C5H13KN2O9P2 (P-1): theory against experiment

Volume
- calculated, r²SCAN+rVV10: 9.38 Å³/atom
- experiment: 9.85 Å³/atom (295 K, diffraction)